Computed values

According to DFT (PBEsol), tetragonal zirconium zinc germanide (ZrZn₂Ge) (P4/mmm, No. 123) has a density of 7.602 g/cm³, a mean distance to the nearest neighbour of 2.779 Å, a lattice constant a of 3.930 Å, a lattice constant c of 4.167 Å and a mean distance from the Zr site to its 12 nearest neighbours of 2.836 Å. At the DFT (PBE) level, tetragonal RuCuAl₂ intermetallic (P4/mmm, No. 123) shows a formation energy of -0.50 eV per atom. According to DFT (LDA), CdI2-type iron(II) bromide (on the lattice of CoBr2) has a density of states within about 0.2 eV of the Fermi level of 1.034 states/eV per atom, a mean Fermi velocity of 1.067 10⁵ m/s, a spin polarisation near the Fermi level of -100 % and a largest spin moment on one atom of 3.450 μB. Experiment gives unstrained FeBr2 (P-3m1) an ordered moment of 3.9 μB (for Fe). According to DFT (LDA), a 2D sheet of iron cobalt oxide (FeCoO₄) (+4% biaxial strain in its plane) has a magnetic moment of 0.31 μB per atom. According to PBE+D3(BJ), rhombohedral antimony(III) telluride (R-3m, No. 166) (+4.5% uniaxial strain along [11-20]) has a volume of 31.9 Å³ per atom. In the lab, unstrained Sb2Te3 (R-3m) shows a volume of 31.97 Å³/atom (302 K, diffraction). According to DFT (PBEsol), rhombohedral ordered CdS₀.₆Se₀.₄ (R3m, No. 160) (+1.5% uniaxial strain along [0001], other dimensions held) has a hole mass (harmonic mean over directions) of 0.234 m_e, an energy relative to the unstrained cell of 1.278 meV/atom and a uniaxial stress, positive in tension of 1.345 GPa. At the MACE-MPA-0 (machine-learned potential) level, NiPdRh4S8 (F-43m) shows a bulk modulus of 98 GPa. According to PET-OMat-S (machine-learned potential), NbMnFe4 (P-6m2) has a volume of 12.4 Å³ per atom. According to DFT (LDA), rock salt zirconium nitride (Fm-3m, No. 225) (+1.6% biaxial strain in the (001) plane) has a computed band gap of 0.00 eV. Measurements on unstrained ZrN (Fm-3m) find a band gap of 0 eV (a metal, no gap). According to DFT (PBEsol), hexagonal hafnium diboride has a resistivity times mean free path, ρλ (along c) of 22.94 10⁻¹⁶ Ω m². At the SevenNet-l3i5 (machine-learned potential) level, TiCoNiSi6 (Imm2) shows a lowest optical phonon at the zone centre (negative if imaginary) of 114.3 cm⁻¹. According to DFT (PBE), rhombohedral yttrium zirconium sulfide (YZrS₂) (R-3m, No. 166) has a lattice constant a of 3.806 Å, a lattice constant c of 18.54 Å, a density of 5.233 g/cm³, a mean distance to the nearest neighbour of 2.667 Å, a shortest distance from Y to its first shell of neighbours of 2.726 Å and a longest distance from Y to its first shell of neighbours of 2.726 Å.